First-principles data

formula & symmetry & case & method & volume [Å³ per atom] & lab value \\
\hline
rocksalt scandium monosulfide & - & uniaxially strained by +2.4% along [001] & r²SCAN & 18 & unstrained ScS (Fm-3m): volume = 17.23 Å³/atom (diffraction) \\
Mg3As2 & C2/m & - & PET-OMAD-S (machine-learned potential) & 21 & Mg3As2 (Pn-3m): volume = 22.70 Å³/atom (diffraction) \\
K1 Sn1 & Cmcm & - & LDA & 38 & K1 Sn1 (I41/acd): volume = 37.84 Å³/atom (diffraction) \\
lithium (Li) & Fm-3m & - & PET-OMat-S (machine-learned potential) & 20 & volume = 21.35 Å³/atom (diffraction) \\
zincblende aluminum phosphide & - & biaxial ε∥ = -1%, (001) plane & revPBE+D3 & 20 & - \\
lithium borocarbide (LiBC) & P63/mmc & uniaxially strained by +0.5% along [1-100] & PBE & 8 & - \\
B2 CaTl & - & - & PBEsol & 28 & volume = 28.47 Å³/atom (diffraction) \\
Ag1 Co2 Mo1 & P4/mmm & - & PBEsol & 13 & - \\
B2 MgAu & - & uniaxially strained by -2.4% along [001] & PBEsol & 17 & unstrained MgAu (Pm-3m): volume = 17.31 Å³/atom (diffraction) \\
HfNiGe & F-43m & - & LDA & 16 & - \\
TaWSi & P3m1 & - & r²SCAN & 17 & - \\
B1 In1 P2 & P-4m2 & - & PBEsol & 18 & - \\
2H-silicon carbide & P63mc & biaxial ε∥ = +0.8%, (11-20) plane & r²SCAN+D4 & 10 & unstrained SiC (P63mc): volume = 10.34 Å³/atom (diffraction) \\
diamond (carbon) & - & biaxial ε∥ = -1.6%, (001) plane & WC & 6 & unstrained C (Fd-3m): volume = 5.67 Å³/atom (313 K, diffraction) \\
AlRh & P3m1 & - & PBE & 15 & - \\
half-Heusler HfPtGe & F-43m & biaxial ε∥ = +2%, (110) plane & PBEsol & 19 & - \\
rocksalt lead selenide & - & at a pressure of 4 GPa & SCAN & 27 & PbSe (Fm-3m) at ambient pressure: volume = 28.67 Å³/atom (298 K, diffraction) \\
GeSi3 & P-4m2 & - & PBEsol & 21 & - \\
marcasite-type iron diselenide & - & uniaxially strained by +2% along [001] & PBEsol & 16 & unstrained FeSe2 (Pnnm): volume = 16.51 Å³/atom (148 K, diffraction) \\
CuAu-ordered Ga2PAs & P-4m2 & - & GFN1-xTB (tight binding) & 23 & - \\
Al2 In1 N3 & I-4m2 & - & PBEsol & 12 & - \\
beryllium (Be) & P63/mmc & at a pressure of 6 GPa & PET-OMAD-S (machine-learned potential) & 7 & Be (P63/mmc) at ambient pressure: volume = 8.11 Å³/atom (diffraction) \\
half-Heusler YNiSb & - & - & PBE & 22 & volume = 20.96 Å³/atom (diffraction) \\
Zr2TiC3 & P-3m1 & - & SevenNet-0 (machine-learned potential) & 12 & - \\